Computed values

Task: estimate the GGA-PBE result for cubic ZnIn2 (space group Fm-3m).
Answer: volume 25.0 Å³ per atom

Q: What does GFN1-xTB (tight binding) give for gallium phosphide (GaP)?
A: The volume is 22.5 Å³ per atom.
Experiment gives it a volume of 20.24 Å³/atom (diffraction).

Q: What does SCAN give for rutile-type silica?
A: The volume is 7.8 Å³ per atom.
When it is measured, the volume is 7.77 Å³/atom (diffraction).

Q: What does PBE+D3(BJ) give for lithium fluoride (LiF)?
A: The volume is 8.1 Å³ per atom.
In experiments on LiF (Fm-3m), the volume is 8.17 Å³/atom (diffraction).

Q: What does LDA give for A15 Zr3Au?
A: The volume is 19.8 Å³ per atom.
Experimentally, it has a volume of 20.64 Å³/atom (diffraction).

Task: estimate the GGA-PBEsol result for magnesite (magnesium carbonate) (space group R-3c) (biaxial ε∥ = +1.6%, (10-10) plane).
Answer: volume 9.5 Å³ per atom
Experimentally, unstrained MgCO3 (R-3c) has a volume of 9.30 Å³/atom (diffraction).

Q: What does GGA-PBEsol give for cubic ordered K0.25Li0.75F (space group Pm-3m)?
A: The volume is 12.2 Å³ per atom.

Task: estimate the LDA result for B2 VRu (space group Pm-3m).
Answer: volume 12.9 Å³ per atom
Measurements on it find a volume of 13.37 Å³/atom (diffraction).